Computed values

1. PbGe3O8 (P-3m1): r2SCAN+rVV10 bulk modulus B 174 GPa
2. Ba2Ir3O8 (C2/m): r2SCAN atomic volume 15.1 Å³ per atom
3. La3RuSbSiO2Cl (P4/nmm): r2SCAN+rVV10 density 6.48 g/cc, decomposition energy (negative if stable) 16 meV atom⁻¹, atomization energy per atom 6.22 eV/atom, total DOS at the Fermi energy 0.23 per eV per atom
4. Mn6In2B (Fm-3m): r2SCAN E_form -0.10 eV/atom
5. NaZn13-type LaCu13: r2SCAN E_form -0.08 eV/atom
6. Ta2MoS6 (P6_3/mcm): r2SCAN rigidity modulus 26 GPa, E 64 GPa
7. Tl4SrTeSe2 (I4/mcm): r2SCAN+rVV10 atomic volume 30.5 Å³ per atom
8. Eu4ZrN4 (C2/c), hydrogen interstitial (H(i)): r2SCAN H–host binding energy for a single guest atom 1.17 eV, ΔV on adding one H atom -1.1 Å³, change in total magnetic moment of the cell on adding one H atom -0.82 Bohr magnetons
9. Al3O4(OH) (P1): DD-r2SCANH Eg^dir − Eg (DD-r2SCANH) 0.00 eV
10. CdBrCl (Pnma), (100) face: HSE06, as a correction to r2SCAN+rVV10 ionization energy (HSE06) 8.20 eV, depth of the HSE06 conduction band edge below the vacuum level at the most stable surface 4.41 eV
11. SrScHf2N4 (R-3m): PBEsol atomic volume 12.5 Å³ per atom
12. NH4RbCd2F6 (Pmn2_1): r2SCAN+rVV10 atomic volume 11.9 Å³ per atom
13. LiAs3O8 (C2/c): HSE06 theoretical direct band gap 3.33 eV, theoretical E_gap with SO coupling 3.33 eV
14. Ag2CdGeS4 (Pmn2_1), (120) face: r2SCAN (remark: perhaps lowered by a distortion) surface energy γ 0.25 J m-2
15. YZrRe2Os2 (C2/m): r2SCAN E_form -0.37 eV/atom
16. Ca3USi2O10 (C2/m): HSE06 E_form -3.21 eV/atom
17. Ta3B2 (P4/mbm), (201) surface: r2SCAN surface energy γ 3.26 J m-2
18. LiCdZnTe3 (P-3m1), (0001) face: r2SCAN+rVV10 surface energy γ 0.26 J m-2
19. La3Co4Si2B2Br (I-4m2): PBEsol bulk modulus B 97 GPa
20. Sr3Ga3Ge2SbO14 (P321), (20-21) surface: r2SCAN (remark: may be polar) surface energy γ 1.34 J m-2
21. MgC2 (P42/mnm), Na on Mg's site: the study of a defect (r2SCAN, against HSE06's band edges) formation energy of the dopant with the Fermi level at midgap 0.09 eV
22. CuHgSiPS2 (C2/m): HSE06 atomic volume 26.9 Å³ per atom
23. RbSm2CuS4 (Cmcm): r2SCAN atomic volume 24.6 Å³ per atom; vs expt.: volume = 24.17 Å³/atom (diffraction)
24. MgBe3Te4 (I-42m), face: (1 1 0): a search for surface states (r2SCAN+rVV10) theoretical total extent of surface states into the band gap 0.23 eV, theoretical intrusion of filled surface bands into the bulk gap 0.00 eV, theoretical extent of unoccupied surface states into the band gap 0.23 eV
25. Zn2Mo3O8 (P6_3mc), (11-20) face, slab: large: the study of adsorption in HSE06 (starting from r2SCAN+rVV10's structures) adsorption energy E_ads of CO calculated with the HSE06 hybrid functional -0.56 eV
26. CuVO4 (C2/c): r2SCANh theoretical direct band gap 2.06 eV, density 3.42 g/cc, decomposition energy (negative if stable) 187 meV atom⁻¹
27. LaTa3W2MoS12 (P-1), (010) surface: r2SCAN+rVV10 electron affinity Eea calculated with a semilocal XC functional 2.11 eV, E_vac − E_VBM (semilocal DFT) 2.95 eV
28. Pd17Tl7 (P4/mmm): r2SCAN atomic volume 16.9 Å³ per atom
29. GaSiTe (P-3m1): r2SCAN+D4 bulk modulus B 33 GPa
30. scandium aluminate (P6_3/mmc), (10-10) face: r2SCAN surface energy γ 1.39 J m-2
31. NaGaTe2 (I4/mcm): r2SCAN+rVV10 theoretical direct band gap 0.63 eV
32. K2MgZnAs2 (P-4m2): HSE06+D3 E_form -0.71 eV/atom